## Mg₂CaNSb (P4/mmm)
SCAN+rVV10 results
volume per atom: 18.4 Å3/atom

## La2AuAg3 (Pmm2), at 4 GPa
OFR2 results
volume per atom: 22.3 Å3/atom

## Cu2SnTe3 (Imm2), at 4.5 GPa
hybrid DFT (HSE06) results
volume per atom: 26.8 Å3/atom

## As₃P (P1̄)
r2SCAN+D3(BJ) results
volume per atom: 22.5 Å3/atom

## Sn2STe (R-3m), at 2 GPa
DFT (LDA) results
volume per atom: 25.7 Å3/atom

## TaNbAsBi (Pc)
DFT (PBEsol) results
volume per atom: 19.8 Å3/atom

## MoS₃ (Imma)
GFN1-xTB (tight binding) results
volume per atom: 19.4 Å3/atom

## InAl₂Y₃N₆ (C2/m)
TM results
volume per atom: 12.5 Å3/atom

## GeSi3O8 (Pmmm)
PET-OMAD-S (machine-learned potential) results
volume per atom: 8.2 Å3/atom

## Sr₃SSe₂ (Immm)
PBEsol+D3 results
volume per atom: 28.2 Å3/atom

## InAuMg (F4̄3m)
SOGGA results
volume per atom: 21.9 Å3/atom

## Cu₃Ta (P4/mmm)
DFT (r2SCAN) results
volume per atom: 13.1 Å3/atom

## Ca₂BaS₃ (Immm)
DFT (r2SCAN) results
volume per atom: 26.6 Å3/atom

## PbGe₄SiN₈ (R3m)
DFT (r2SCAN) results
volume per atom: 10.5 Å3/atom

## B₃Al₂P₂Sb₃ (R3m)
PET-MAD-S 1.6 (machine-learned potential) results
volume per atom: 19.1 Å3/atom

## LaY2Sn (P4mm)
DFT (PBEsol) results
volume per atom: 29.3 Å3/atom

## rhombohedral MoS₂, +1.5% uniaxial strain along [11-20]
BEEF-vdW results
volume per atom: 19.6 Å3/atom
experiment: unstrained MoS2 (R3m): volume = 17.61 Å³/atom (diffraction)

## GaMoO₃ (P2₁/m)
hybrid DFT (HSE06) results
remark: not the ground state
volume per atom: 12.7 Å3/atom

## NiAgIn4 (P4/mmm)
DFT (LDA) results
volume per atom: 20.4 Å3/atom

## MgSnPAs (Cc)
LAK results
volume per atom: 27.0 Å3/atom

## CdMgO₂ (R3̄m), -1% biaxial strain in the (0001) plane
DFT (LDA) results
volume per atom: 10.7 Å3/atom

## La₄Ba₂SO₇ (R3m)
DFT (PBEsol) results
volume per atom: 21.0 Å3/atom

## ZnSrBaO₂Br₂ (Cm)
DFT (r2SCAN) results
volume per atom: 23.6 Å3/atom

## MgBi2O6 (P42/mnm), +1% uniaxial strain along [001]
optB88-vdW results
volume per atom: 13.5 Å3/atom

## ScYCTe (P6̄m2)
MS1 results
volume per atom: 20.4 Å3/atom

## chalcopyrite SnZnN₂, at 2.5 GPa
DFT (PBEsol) results
volume per atom: 13.2 Å3/atom

## Ti3WIr2 (P4/mmm)
MACE-MPA-0 (machine-learned potential) results
volume per atom: 15.3 Å3/atom

## Ta₂O₅ (C2/m), at 6 GPa
PET-OMAD-S (machine-learned potential) results
volume per atom: 13.0 Å3/atom
experiment: Ta2O5 (Pmmm) at ambient pressure: volume = 12.73 Å³/atom (diffraction)

## Ag₂CaGe₂ (I4/mmm), +1% uniaxial strain along [110]
PET-MAD-S 1.6 (machine-learned potential) results
volume per atom: 20.5 Å3/atom
experiment: unstrained Ag2CaGe2 (I4/mmm): volume = 20.49 Å³/atom (diffraction)

## Mg₂RbCsP₂ (P4mm)
PET-MAD-S 1.6 (machine-learned potential) results
volume per atom: 28.0 Å3/atom

## Au₂AgPd₉ (P3̄m1)
DFT (PBEsol) results
volume per atom: 15.1 Å3/atom

## NiBaBr₆ (R3̄m)
PET-OMAD-S (machine-learned potential) results
volume per atom: 27.4 Å3/atom